Task: estimate the r²SCAN result for MgHPO4 [P21].
Answer: electronic permittivity by r2SCAN 2.56

Q: What does r²SCAN give for tetragonal CoHfGeTe2 [P4/nmm]?
A: The volume is 24.0 Å³/atom.

Task: estimate the HSE result for hexagonal KCuSe [P-6m2].
Answer: calculated least direct gap 1.38 eV

Q: What does r²SCAN+U give for Ag5Mn4O10 [P1]?
A: The largest atomic moment is 3.34 μB, the magnetisation is 0.67 T and the lead of parallel spins over the best other order is 5 meV per magnetic atom.

Task: estimate the PBEsol+DMFT at 600 K with a fixed double counting, paramagnetic result for tetragonal ZrMn4P2 [P4_2/mnm] (double counting: fixed, kelvin: 600).
Answer: paramagnet's gap by DMFT 0.0 eV, mass enhancement by DMFT 2.2, electronic heat capacity coefficient γ by DMFT, per formula unit 41.2 mJ/(mol K²), paramagnet's largest lasting local moment along one axis by DMFT 1.0 μB and largest instantaneous local moment along one axis by DMFT 2.26 μB

Task: estimate the r²SCAN+U+rVV10 result for rutile VO2 [P42/mnm].
Answer: net magnetic moment 0.33 μB/atom

Q: What does r²SCAN give for monoclinic Gd8Mg5Ni4 [P2/m]?
A: The net magnetic moment is 0.00 μB/atom.

Task: estimate the r²SCAN+rVV10 result for cubic potassium telluride [Fm-3m].
Answer: formation energy -1.21 eV/atom

In experiments on V2O5 (Pmmn), the smallest direct gap is 2.3 eV (powder, diffuse reflectance).
Q: What does r²SCAN+U give for B-V2O5 [C2/c]?
A: The calculated least direct gap is 1.84 eV.

Task: estimate the HSE result for monoclinic TlMgPS4 [C2/m].
Answer: calculated least direct gap 2.37 eV

Task: estimate the r²SCAN result for trigonal Ni2H [P-3m1].
Answer: volume 7.7 Å³/atom

Q: What does r²SCAN+U give for monoclinic LiFe2F6 [C2] (element: Li)?
A: The mean binding energy of the Li is 3.53 eV per atom, the mean voltage for removing all the Li is 3.53 V, the swelling with the Li, against the emptied crystal is 3.5 %, the energy above rivals with all the Li removed is 18 meV per atom and the mean voltage of taking out all its Li is 3.53 V.

Q: What does GGA-PBE give for Cs2LiAlSb2 [Ibam]?
A: The net magnetic moment is 0.00 μB/atom.

Q: What does r²SCAN+rVV10 give for tetragonal Na2PdI4 [P4/mmm]?
A: The net magnetic moment is 0.00 μB/atom.

Task: estimate the HSE result for CaCdS2 [F-43m].
Answer: calculated band gap 2.84 eV

Q: What does PBE+U give for cubic Mn7O8 [Fm-3m]?
A: The volume is 11.9 Å³/atom.

Measurements on Li2MnF6 (P-3m1) find a volume of 10.44 Å³/atom (diffraction).
Task: estimate the r²SCANh result for tetragonal lithium hexafluoromanganate(IV) [P4_2/mnm].
Answer: volume 10.0 Å³/atom

In experiments on Li2AgIn (F-43m), the volume is 17.74 Å³/atom (diffraction).
Q: What does GGA-PBE give for cubic Li2AgIn [F-43m]?
A: The volume is 18.0 Å³/atom.

Task: estimate the GGA-PBE result for tetragonal lithium gallate [I4_1/amd].
Answer: formation energy -1.92 eV/atom

Task: estimate the r²SCAN result for monoclinic Pb2ScRuO6 [C2/m].
Answer: density 8.47 g/cm³ and cohesive energy 5.17 eV/atom

Task: estimate the GGA-PBE result for hexagonal BaAu2 [P6/mmm].
Answer: density 10.11 g/cm³, energy above competing phases -129 meV/atom, cohesive energy 3.42 eV/atom and states at Fermi level 0.30 per eV per atom

Task: estimate the r²SCAN+U result for rhombohedral CdCrF6 [R-3].
Answer: net magnetic moment 0.25 μB/atom

Task: estimate the r²SCAN+U result for monoclinic CoMn3O4 [Pm] (remark: the magnetic order is undecided).
Answer: net magnetic moment 0.25 μB/atom

Q: What does r²SCAN give for tetragonal NiZnGe [I4/mmm]?
A: The shear modulus is 46 GPa and the Young's modulus is 123 GPa.

Task: estimate the r²SCAN result for cubic WOs [Pm-3m] (spin polarisation off).
Answer: formation energy 0.45 eV/atom

Task: estimate the a study of an altermagnet's splitting in HSE06 (with r²SCAN+U+rVV10's k-mesh correction) result for monoclinic dicalcium ferrite [C2].
Answer: mean altermagnetic splitting in HSE06 0.080 eV

Q: What does r²SCAN give for tetragonal Li2IrSb [P4/nmm]?
A: The formation energy is -0.39 eV/atom.

Q: What does r²SCAN give for elpasolite cesium sodium bismuth chloride?
A: The density is 3.67 g/cm³ and the cohesive energy is 3.13 eV/atom.

Task: estimate the r²SCAN result for trigonal Fe2Sn3S6 [P31m].
Answer: volume 24.0 Å³/atom

Q: What does r²SCAN+U give for tetragonal LiV3O4 [I4/mmm]?
A: The formation energy is -2.30 eV/atom.

Task: estimate the GGA-PBE result for C15 TaV2 [Fd-3m].
Answer: density 10.36 g/cm³, cohesive energy 6.41 eV/atom and states at Fermi level 1.80 per eV per atom

Task: estimate the GGA-PBE result for YOs2 [Fd-3m].
Answer: density 14.32 g/cm³, cohesive energy 7.26 eV/atom and states at Fermi level 1.17 per eV per atom